{"formula": "RhNi2Cu2", "sg": "No. 139", "case": "with the lattice vectors of CoNi2Cu2", "xc": "PBEsol", "computed band gap [eV]": 0.00}
{"formula": "h-boron nitride", "sg": "No. 194", "xc": "PBE", "computed band gap [eV]": 3.45, "expt.": "band gap = 5.96 eV (hexagonal)"}
{"formula": "HfZrN2", "sg": "No. 187", "case": "under biaxial strain of -1.5% in the (0001) plane", "xc": "PET-MAD-S 1.6 (machine-learned potential)", "cell volume per atom [Å³ per atom]": 11.5}
{"formula": "Bi3SbSe6", "sg": "R3m", "xc": "HSEsol", "computed E_g^dir [eV]": 0.354}
{"formula": "1T-palladium ditelluride", "case": "external pressure of 4 GPa", "xc": "PBEsol", "cell volume per atom [Å³ per atom]": 23.1, "expt.": "PdTe2 (P-3m1) at ambient pressure: volume = 23.90 Å³/atom (113 K, diffraction)"}
{"formula": "SrCeO3 (strontium cerate)", "sg": "No. 156", "case": "under biaxial strain of +2.4% in the (0001) plane", "xc": "PBE", "lowest optical-branch frequency at the BZ center (negative for an imaginary mode) [cm-1]": 103.1, "mean electronic dielectric constant ε_∞": 5.873, "long-wavelength index of refraction (isotropic average)": 2.424}
{"formula": "KLaTi2O6", "sg": "No. 121", "case": "under biaxial strain of +1.5% in the (001) plane", "xc": "HSE06", "computed E_g^dir [eV]": 3.364}
{"formula": "Mn (manganese)", "sg": "No. 69", "case": "external pressure of 10 GPa", "xc": "MEAM (force field)", "cell volume per atom [Å³ per atom]": 11.7, "expt.": "Mn (I-43m) at ambient pressure: volume = 12.21 Å³/atom (298 K, diffraction)"}
{"formula": "Zr3WRu2Si3", "sg": "No. 38", "case": "under biaxial strain of +1.5% in the (001) plane", "xc": "PW91", "computed band gap [eV]": 0.00}
{"formula": "NiClI", "sg": "R3m", "xc": "LDA", "remark": "without LO-TO splitting", "highest Γ-point phonon frequency [cm-1]": 232}
{"formula": "CdSnS3", "sg": "No. 155", "case": "shear strain of +1.5% between the [0001] and [11-20] directions", "xc": "LDA", "remark": "doubtful: the k-mesh, or the interpolation on it, may be too coarse", "electronic DOS in a window of about ±0.2 eV centered on the Fermi energy [states/eV per atom]": 0.025}
{"formula": "Ga3AlAs4", "sg": "Amm2", "xc": "GW (G₀W₀@PBE)", "computed band gap [eV]": 1.41, "expt.": "Ga0.75Al0.25As (alloy, F-43m): band gap = 1.81 eV (film, 300 K, direct, reflectivity)"}
{"formula": "cubic calcium ruthenium trioxide", "xc": "PBEsol", "ΔE_f [eV/atom]": -1.75}
{"formula": "4H-silicon carbide", "sg": "No. 186", "case": "+1% axial strain in the [0001] direction", "xc": "GFN1-xTB (tight binding)", "E_strain [meV per atom]": 1.484, "uniaxial stress (tension positive) [GPa]": 4.203}
{"formula": "Ge3Si3N8", "sg": "No. 6", "case": "under biaxial strain of +0.8% in the (001) plane", "xc": "HSE06@PBE", "computed band gap [eV]": 4.75}
{"formula": "RuCu2Al", "sg": "No. 216", "xc": "PBE", "lowest optical-branch frequency at the BZ center (negative for an imaginary mode) [cm-1]": 165.2}